DFT results

HSE06+D3(BJ) run on C6H6 in Pbca, +2.25% biaxial strain in the (010) plane finished: calculated VBM–CBM gap = 5.5 eV; vs experiment: unstrained C6H6 (Pbca): optical gap = 4.7 eV (lowest singlet exciton)
PBEsol+DMFT run on hexagonal Ag2Nb in P6/mmm, No. 191 finished: calculated VBM–CBM gap = 0.0 eV
HSE12s run on InGa6N4As3 in R3m, +1% biaxial strain in the (0001) plane finished: calculated VBM–CBM gap = 0.0 eV
N12 run on monoclinic O3PdTe in P21/m, No. 11, under biaxial strain of +2% in the (001) plane finished: calculated VBM–CBM gap = 0.7 eV
BEEF-vdW run on Tl3WO3F3 in R3, at 4 GPa finished: calculated VBM–CBM gap = 3.2 eV
HISS run on Ti4CoAl3 in Cm finished: calculated VBM–CBM gap = 0.0 eV
DFT-PBEsol run on monoclinic B3InNP3 in Pm, No. 6, at a pressure of 9 GPa finished: calculated VBM–CBM gap = 0.0 eV
DFT-r2SCAN run on triclinic Ag6Au2Mn in P-1, No. 2, +1% uniaxial strain parallel to [100] finished: calculated VBM–CBM gap = 0.0 eV
DFT (LDA) run on CTe2 in Cmce, at 1.5 GPa finished: calculated VBM–CBM gap = 0.0 eV
DFT-r2SCAN run on HfAg in P4/nmm, +0.75% shear strain between [100] and [001] finished: calculated VBM–CBM gap = 0.0 eV
DFT-r2SCAN run on MnPt4Ni3 in I4/mmm finished: calculated VBM–CBM gap = 0.0 eV
TM run on monoclinic Co2CuO4Pt in P2/m, No. 10 finished: calculated VBM–CBM gap = 0.0 eV
DFT-HSE06 run on Bi2InSe4Cl in C2/m finished: calculated VBM–CBM gap = 1.6 eV
HISS run on cubic Al3Ta in Fm-3m, No. 225 finished: calculated VBM–CBM gap = 0.0 eV; vs experiment: Al3Ta (I4/mmm): band gap = 0 eV (metallic, no gap)
PBEsol+DMFT run on orthorhombic Se4VW in Cmm2, No. 35, same cell size and shape as WMoSe4 finished: calculated VBM–CBM gap = 0.0 eV
DFT-HSE06 run on monoclinic B3CFeMn3 in Pm, No. 6, under biaxial strain of +1.6% in the (001) plane (remark: doubtful: it relaxed to a cell whose proportions differ from the given one's by over 8%) finished: calculated VBM–CBM gap = 0.0 eV
DFT (LDA) run on δ-Ni2Si, +2% uniaxial strain parallel to [010] finished: calculated VBM–CBM gap = 0.0 eV; vs experiment: unstrained Ni2Si (Pnma): band gap = 0 eV (metallic, no gap)
DFT (LDA) run on tetragonal Fe6IrPtTi8 in I4/mmm, No. 139 finished: calculated VBM–CBM gap = 0.0 eV
rev-vdW-DF2 run on hexagonal Bi2Ge3O9 in P63/m, No. 176, under biaxial strain of -1.2% in the (11-20) plane finished: calculated VBM–CBM gap = 2.9 eV
DFT (LDA) run on orthorhombic Al6Rh5Ru in Cmmm, No. 65 finished: calculated VBM–CBM gap = 0.0 eV
DFT-r2SCAN run on tetragonal InNiPdSb in P4mm, No. 99 finished: calculated VBM–CBM gap = 0.0 eV
DFT-HSE06 run on orthorhombic GeSi5Sn2 in Amm2, No. 38 finished: calculated VBM–CBM gap = 0.9 eV
PBEsol+SOC run on WMo2TiSe8 in P3m1 finished: calculated VBM–CBM gap = 0.0 eV
evGW0@r2SCAN run on orthorhombic O2S in Aea2, No. 41, -2% uniaxial strain parallel to [010] finished: calculated VBM–CBM gap = 7.4 eV
GW (G0W0 from PBE) run on hexagonal ClHMg in P63/mmc, No. 194 finished: calculated VBM–CBM gap = 5.6 eV
B3PW91 run on rhombohedral CdSe2Zn in R3m, No. 160 finished: calculated VBM–CBM gap = 2.0 eV; vs experiment: CdSe2Zn (alloy, F-43m): band gap = 2.1 eV (experimental value quoted from Adachi's 2009 compilation)
HSE06+D3 run on C7H5P in Pc, at 1 GPa finished: calculated VBM–CBM gap = 3.5 eV
r2SCAN+rVV10 run on monoclinic Ga2S2Se3 in Cm, No. 8 finished: calculated VBM–CBM gap = 1.3 eV
DFT (LDA) run on SrNiCuAu in Pm, +0.5% biaxial strain in the (100) plane finished: calculated VBM–CBM gap = 0.0 eV
HSE06+D3(BJ) run on orthorhombic S3W in Pbcn, No. 60, at a pressure of 1 GPa finished: calculated VBM–CBM gap = 1.3 eV
PBE0 run on orthorhombic Ag2Se3Sn in Cmc21, No. 36, under biaxial strain of -4.5% in the (001) plane (remark: doubtful: the k-points may have missed a band edge, or a crossing of bands) finished: calculated VBM–CBM gap = 1.2 eV; vs experiment: unstrained Ag2Se3Sn (phase not stated): band gap = 0.81 eV (293 K, photoelectric gap, photoconductivity)
DFT-HSE06 run on ThCuPO in P4/nmm, -2% biaxial strain in the (110) plane finished: calculated VBM–CBM gap = 0.0 eV